At the r2SCAN meta-GGA level, Y3Ni6In2 (space group Im-3m) shows a V/N of 17.2 Å^3/atom.
According to r²SCAN+rVV10, a (111) slab of orthorhombic fluorine (F) (space group Cmce) has a surface energy of 0.10 J m⁻².
At the r2SCAN meta-GGA level, tetragonal CsTlSe₂ (space group I4/mcm) shows a formation enthalpy of -0.82 eV/atom.
According to r2SCAN meta-GGA, tetragonal Cs₃TlF₆ (space group I4/mmm) has a net magnetic moment μ of 0.00 μB per atom.
At the r2SCAN meta-GGA level, a (331) slab of cubic Mg₆Ni₁₆As₇ (space group Fm3̄m) (no spin) shows a surface energy of 1.32 J m⁻².
At the HSE06 hybrid DFT level, columbite-type magnesium metavanadate shows a V/N of 10.0 Å^3/atom. In experiments on MgV2O6 (C2/m), the volume is 11.28 Å³/atom (diffraction).
According to r2SCAN meta-GGA, orthorhombic Nb₃Co₄B₇ (space group Cmcm) (remark: the magnetic order is undecided) has a largest site-resolved magnetic moment of 0.46 μB, a μ_0M of 0.12 T, an unsigned degree of spin polarisation at E_F of 6 % and a min(E_non-FM) − E_FM of 0.0 meV per magnetic atom.
At the PBEsol+DMFT at 600 K with a fixed double counting, paramagnetic level, tetragonal MnNi₂ (space group P4/mmm) (double counting: fixed, bands: pbesol, kelvin: 600) shows an E_g (DMFT, paramagnetic) of 0.0 eV, a DMFT long-time local moment along one axis in the paramagnetic state, maximum over sites of 3.42 μB and a largest DMFT instantaneous on-site magnetic moment (z component) of 3.61 μB.
At the a learned potential, quasi-harmonic to first order, on a structure that the potential relaxed and DFT didn't level, tetragonal BaCu₂O₂ (space group I4₁/amd) shows a mean linear thermal expansivity at 300 K calculated with a machine-learned force field (MLFF) of 9.6 ×10⁻⁶ K⁻¹, an average Grüneisen parameter at 300 K from a machine-learning potential of 0.95, a constant-volume temperature derivative of pressure at 300 K from a machine-learned force field of 2.06 MPa/K, a MLIP-predicted coefficient of thermal expansion α_a at 300 K of 19.8 ×10⁻⁶ K⁻¹, a b-axis CTE at 300 K (ML potential) of 19.8 ×10⁻⁶ K⁻¹ and a linear thermal expansion coefficient α_c at 300 K calculated with a machine learning interatomic potential of -10.8 ×10⁻⁶ K⁻¹.
At the r²SCAN+rVV10 level, orthorhombic RbAg₂Br₃ (space group Cmcm) shows a formation enthalpy of -0.92 eV/atom.
According to r2SCAN meta-GGA, orthorhombic Sr₂YCu₂GaO₇ (space group Ima2) has a net magnetic moment μ of 0.00 μB per atom.
According to r2SCAN meta-GGA, a (213) slab of tetragonal TaNiPt₂ (space group I4/mmm) (no spin) has a surface energy of 2.61 J m⁻².
According to AMSET (on r²SCAN's bands), monoclinic SnGe₂O₆ (space group C2/c) has a μ_n in the cell of 82.4 cm²/(V s) and a hole mobility μ_p in the solar cell of 2.5 cm²/(V s).
At the r²SCAN+rVV10 level, tetragonal PrFe₂B₂ (space group I4/mmm) shows a shear modulus of 74 GPa and a modulus of elasticity in tension of 189 GPa.
At the HSE06 hybrid DFT level, monoclinic Hg₂CdS₃ (space group Cc) shows a theoretical energy gap of 0.95 eV.
According to r2SCAN meta-GGA, orthorhombic NbMoO₄ (space group Cmmm) has a largest site-resolved magnetic moment of 1.44 μB, a μ_0M of 0.00 T, an unsigned degree of spin polarisation at E_F of 0.00 % and a min(E_non-FM) − E_FM of -85 meV per magnetic atom.
At the r2SCAN meta-GGA level, Y3CoAl3 (space group C2/m) shows an incompressibility of 68 GPa.
According to r2SCAN meta-GGA, monoclinic Tm₂IrGa₃ (space group Cm) has an incompressibility of 104 GPa.
At the HSE06 hybrid DFT level, rhombohedral ordered MgTe₀.₂₅Se₀.₇₅ (space group R3m) shows a theoretical energy gap of 2.46 eV.
According to r2SCAN meta-GGA, ThAgPO (space group P4/nmm) has a net magnetic moment μ of 0.00 μB per atom.
At the the RPA on formation and cohesion (on r²SCAN's orbitals) level, α-zinc orthovanadate shows a random-phase-approximation (RPA) formation energy of -2.064 eV/atom.
According to revTPSS, orthorhombic YNi₂In (space group Pmma) has an incompressibility of 105 GPa.
According to r2SCAN meta-GGA, a (103) slab of tetragonal Ca₅Ni₃ (space group I4/mcm) (no spin) has a surface energy of 0.72 J m⁻².
According to r2SCAN meta-GGA, the (0001) surface of NbMn2 (space group P63/mmc) has a surface energy of 2.60 J m⁻².